First-principles data

1. Ca2YInSe4 [Cmmm]: r2SCAN+rVV10 ρ 4.61 g cm⁻³, signed distance to the hull of all other phases (positive above) 48 meV per atom, cohesive energy E_c 4.67 eV per atom
2. cubic zirconia [Fm-3m, #225]: DD-r2SCANH with spin-orbit coupling DD-r2SCANH minimum direct gap minus fundamental gap 0.37 eV
3. double perovskite CoMn2ReO6: r2SCAN+U volume per atom 11 Å3/atom
4. TaMoO4 [I4_1md, #109]: r2SCAN+U computed direct gap E_g^dir 2.23 eV
5. CuTiF6 (copper(II) hexafluorotitanate) [P-1, #2]: PBE ρ 3.29 g cm⁻³, signed distance to the hull of all other phases (positive above) -5 meV per atom, cohesive energy E_c 4.65 eV per atom
6. BaNiPdP2 [P4/nmm]: r²SCAN ρ 6.14 g cm⁻³, cohesive energy E_c 4.36 eV per atom, density of states at the Fermi energy 0.635 per eV per atom
7. Li3P7 (trilithium heptaphosphide) [R3m, #160]: r2SCANh magnetization M 0.0 μB/atom
8. VFeCoBe [R-3m, #166], pH: 7: a Pourbaix diagram (r2SCAN, with tabulated energies of ions and oxides) thermodynamic driving force for aqueous decomposition at pH 7 and a potential of 1.23 V 4.90 eV per atom, fraction of atoms, not counting oxygen and hydrogen, that pass into solution or the gas phase at pH 7 and a potential of 1.23 V 19 %, volume ratio of oxygen-containing solid products to the parent phase at pH 7 and 1.23 V 2.3
9. Rb2MnF5 [P4/mmm, #123]: r2SCAN+U E_f -3.0 eV per atom
10. Na2Ti2Bi2O [I4/mmm]: PBEsol+DMFT at 600 K with a fixed double counting relative DMFT spectral weight of the magnetic ions at the poorer gap edge (taken as 0 for no gap or a gap set by a wide band) 0.0 %
11. KGaH4 [Pnma]: r²SCAN E_f -0.3 eV per atom
12. Mn2ScOsO6 [R3, #146]: r2SCAN+U largest atomic magnetic moment 4.11 μ_B, μ_0M 0.00 T, E(lowest non-FM order) − E(FM) -124 meV per magnetic atom